Simulation summary

DFT-r2SCAN gives Li (Fm-3m) an average volume per atom of 21.0 Å^3/atom. In the lab, Li (Fm-3m) shows a volume of 21.35 Å³/atom (diffraction).
DFT-PBEsol predicts that orthorhombic MnFe₇ (Cmmm, no. 65) has an average volume per atom of 10.8 Å^3/atom.
PBE+D3 gives NaCl-type CeP an average volume per atom of 23.8 Å^3/atom. Experimentally, it has a volume of 25.63 Å³/atom (diffraction).
DFT-PBEsol gives monoclinic Zn₂SiGeP₄ (Pc, no. 7) (+3.6% biaxial strain in the (010) plane) an average volume per atom of 20.2 Å^3/atom.